DFT results

[r²SCAN] CaCd2P2 [P-3m1], (0001) surface: surface energy = 0.53 J/m²
[r²SCAN+rVV10] Ag3AsSe4 [Pmn21], (120) surface (remark: perhaps lowered by a distortion): surface energy = 0.33 J/m²
[HSE] monoclinic Sc4GeTe4 [C2/m, No. 12]: theoretical band gap = 0.00 eV
[r²SCAN] orthorhombic RbErZnSe3 [Cmcm, No. 63], (041) surface plane: surface energy = 0.41 J/m²
[r²SCAN+rVV10] orthorhombic Li2Sr2Zn [Immm, No. 71]: density = 2.80 g/cm³, energy above competing phases = 54 meV/atom, cohesive energy = 1.79 eV/atom, states at Fermi level = 0.68 per eV per atom
[HSE] monoclinic Na2AsTe3 [P2_1/c, No. 14]: theoretical band gap = 1.32 eV
[HSE] MgZn3O4 [Pmn21]: formation energy = -1.84 eV per atom
[r²SCAN] cubic Mg2GeO4 [Fd-3m, No. 227]: electronic permittivity by r2SCAN = 3.14
[GGA-PBEsol] orthorhombic BaZn2Sb2 [Pnma, No. 62], (001) surface plane: work function = 4.13 eV
[r²SCAN] rhombohedral MnSnF6 [R-3, No. 148], temperature: 300 (remark: without scattering by spins): lattice thermal conductivity in its best direction at 300 K by the Boltzmann equation in r2SCAN = 4.47 W/(m K), mean lattice thermal conductivity with one isotope of each element at 300 K by the Boltzmann equation in r2SCAN = 3.65 W/(m K), lattice thermal conductivity along a at 300 K by the Boltzmann equation in r2SCAN = 3.23 W/(m K), lattice thermal conductivity along b at 300 K by the Boltzmann equation in r2SCAN = 3.23 W/(m K), lattice thermal conductivity along c at 300 K by the Boltzmann equation in r2SCAN = 4.47 W/(m K)
[phonons alone in r²SCAN, at 300 K] hexagonal Pd2Si [P-62m, No. 189]: mean free path of electrons at 300 K in r2SCAN, with any correction for spin-orbit coupling = 9.1 nm, phonon-limited resistivity at 300 K = 21.90 μΩ cm [measured: resistivity = 30 μΩ cm (single crystal, high-purity bulk)]
[r²SCAN] monoclinic Rb2SiS3 [C2/m, No. 12], temperature: 100: lattice thermal conductivity along c at 100 K by the Boltzmann equation in r2SCAN = 1.38 W/(m K)
[DD-r²SCANH with spin-orbit coupling] monoclinic HfS3 [P2_1/m, No. 11]: excess of the least direct gap over the band gap by DD-r2SCANH = 0.08 eV
[r²SCAN] rhombohedral Zn3AlRhO6 [R3m, No. 160]: lattice thermal conductivity in its best direction at 300 K by the Boltzmann equation in r2SCAN = 46.24 W/(m K)
[r²SCAN, with independent particles] tetragonal Y5GeSi2 [I4/mcm, No. 140]: film's extinction coefficient k at 365 nm = 1.83, film's refractive index n at 365 nm = 2.44
[r²SCAN] rhombohedral ordered InTe0.5Se0.5 [R3m, No. 160], (01-15) surface plane (remark: may be polar): surface energy = 0.39 J/m²
[r²SCAN+rVV10] monoclinic Ba2Rh2Sn [C2/c, No. 15]: plasma frequency along a = 3.10 eV, plasma frequency along b = 2.11 eV, plasma frequency along c = 2.58 eV, highest plasma frequency of any direction = 3.33 eV
[HSE06+D3] orthorhombic NaSnI3 [Cmc2_1, No. 36]: theoretical least direct gap = 2.71 eV, density = 4.72 g/cm³, energy above competing phases = 34 meV/atom
[r²SCAN] Ba2ZnTeO6 [R-3m]: theoretical band gap = 2.77 eV [measured: band gap = 3.52 eV (12-layer polytype, powder, UV-visible absorption)]
[r²SCAN+rVV10] orthorhombic Y7Cu2Te2 [Imm2, No. 44]: theoretical band gap = 0.00 eV
[r²SCAN] hexagonal Ho2Ni12Ge7 [P-6, No. 174] (remark: 4f moments left out): net magnetic moment = 0.00 μB per atom
[r²SCAN with the gap of HSE06, with independent particles] delafossite AgScO2: film's extinction coefficient k at 193 nm = 1.12, film's refractive index n at 193 nm = 2.07
[GGA-PBEsol] tetragonal Tc2Al [I4/mmm, No. 139]: density = 8.96 g/cm³, energy above competing phases = -99 meV/atom, states at Fermi level = 0.57 per eV per atom [measured: density = 8.895 g/cm³ (X-ray)]
[HSE] orthorhombic La2ZrO5 [Pnma, No. 62], temperature: 300: lattice thermal conductivity along c at 300 K by the Boltzmann equation in HSE06 = 3.65 W/(m K)